Simulation summary

Task: estimate the PBE+U result for Cs2Ti3MnO9 (space group C2/m).
Answer: volume 16.2 Å³/atom

Q: What does PBEsol give for rhombohedral YSc4N5 (space group R-3m)?
A: The volume is 11.7 Å³/atom.

Q: What does PBEsol give for Sn2P (space group I41/amd) (+0.75% biaxial strain in the (001) plane)?
A: The volume is 23.0 Å³/atom.

Experimentally, unstrained Cd2Ta2O7 (Fd-3m) has a volume of 12.71 Å³/atom (diffraction).
Task: estimate the CHGNet 0.3.0 (machine-learned potential) result for cubic Cd2Ta2O7 (space group Fd-3m) (-1.5% biaxial strain in the (001) plane).
Answer: volume 13.0 Å³/atom

Task: estimate the PBEsol result for tetragonal ordered Hf0.75Zr0.25O2 (space group P-42m) (-3.6% biaxial strain in the (001) plane).
Answer: volume 10.3 Å³/atom

Task: estimate the r²SCAN result for monoclinic HfSi2O6 (space group C2).
Answer: volume 15.2 Å³/atom

Task: estimate the PBE result for orthorhombic YHf2V (space group Pmm2).
Answer: volume 22.4 Å³/atom

Task: estimate the LDA result for trigonal TiSnS3Te (space group P3m1) (+0.5% biaxial strain in the (0001) plane).
Answer: volume 22.0 Å³/atom

Task: estimate the PBEsol result for CaMg4Y (space group P-6m2) (+0.8% biaxial strain in the (0001) plane).
Answer: volume 26.6 Å³/atom

Q: What does PBE give for tetragonal LuAg2 (space group I4/mmm)?
A: The volume is 20.7 Å³/atom.

Experimentally, unstrained CaCl2 (Pnnm) has a volume of 28.09 Å³/atom (diffraction).
Q: What does PBE+D4 give for CaCl2 (space group Fm-3m) (+2% biaxial strain in the (001) plane)?
A: The volume is 25.9 Å³/atom.

Q: What does PET-OMat-S (machine-learned potential) give for cubic Bi2RuAlO6 (space group Fm-3m) (at 8 GPa)?
A: The volume is 11.2 Å³/atom.

Experiment gives unstrained InP (F-43m) a volume of 25.03 Å³/atom (diffraction).
Q: What does PBEsol give for zinc-blende InP (space group F-43m) (-2% biaxial strain in the (001) plane)?
A: The volume is 24.8 Å³/atom.

Task: estimate the rigid-ion Morse (force field) result for rhombohedral Mg4MnO5 (space group R-3m) (-0.8% uniaxial strain along [0001]).
Answer: volume 9.8 Å³/atom

Q: What does PBE give for cubic MgAg4Sn (space group F-43m)?
A: The volume is 20.2 Å³/atom.

Q: What does EAM (force field) give for PdPt3 (space group Fm-3m)?
A: The volume is 15.5 Å³/atom.

When Li2SrSnS4 (I-42m) at ambient pressure is measured, the volume is 21.94 Å³/atom (296 K, diffraction).
Task: estimate the PET-OMat-S (machine-learned potential) result for tetragonal Li2SrSnS4 (space group I-42m) (at 1 GPa).
Answer: volume 22.2 Å³/atom

Task: estimate the PBE result for In3GaP4 (space group Cm) (-0.75% biaxial strain in the (001) plane).
Answer: volume 24.8 Å³/atom

When LiInS2 (Pna21) is measured, the volume is 22.43 Å³/atom (diffraction).
Q: What does PET-OMat-S (machine-learned potential) give for chalcopyrite LiInS2?
A: The volume is 23.3 Å³/atom.

Task: estimate the PBEsol result for orthorhombic FePtNi2 (space group Pmma) (-1.2% uniaxial strain along [100]).
Answer: volume 11.9 Å³/atom

Q: What does MACE-MPA-0 (machine-learned potential) give for orthorhombic Ga3PAs2 (space group Imm2)?
A: The volume is 22.6 Å³/atom.

As measured, Sr2TiO4 (I4/mmm) at ambient pressure has a volume of 13.58 Å³/atom (diffraction).
Task: estimate the PET-OMAD-S (machine-learned potential) result for Ruddlesden-Popper Sr2TiO4 (space group I4/mmm) (at 15 GPa).
Answer: volume 12.2 Å³/atom

As measured, unstrained Ba2AgSi3 (Fddd) has a volume of 26.30 Å³/atom (diffraction).
Task: estimate the PBE result for Ba2AgSi3 (space group Fddd) (+2.4% uniaxial strain along [001]).
Answer: volume 27.2 Å³/atom

Q: What does LAK give for NbVN2 (space group Pmm2)?
A: The volume is 10.1 Å³/atom.

Q: What does PBEsol give for HfZrTi2O8 (space group Pmm2)?
A: The volume is 10.4 Å³/atom.

Task: estimate the PBEsol result for InGa4As2Sb3 (space group I-4m2) (+0.8% biaxial strain in the (001) plane).
Answer: volume 27.5 Å³/atom

Task: estimate the PBE result for GeSi2Sb4 (space group P21/m).
Answer: volume 33.8 Å³/atom

In experiments on LiNbO3 (R3c), the volume is 10.62 Å³/atom (300 K, diffraction).
Q: What does AM05 give for tetragonal LiNbO3 (space group P4mm)?
A: The volume is 12.6 Å³/atom.

Q: What does GFN1-xTB (tight binding) give for Ga3P2As (space group I-4m2)?
A: The volume is 23.0 Å³/atom.

Q: What does r²SCAN+D3(BJ) give for orthorhombic W2TiMoSe8 (space group Pmm2) (-1% biaxial strain in the (010) plane)?
A: The volume is 20.5 Å³/atom.

Q: What does r²SCAN give for tetragonal CoNi4Si10 (space group I4/mmm) (+2% biaxial strain in the (001) plane)?
A: The volume is 13.0 Å³/atom.

Q: What does SevenNet-0 (machine-learned potential) give for tetragonal NbMo2 (space group I4/mmm)?
A: The volume is 16.7 Å³/atom.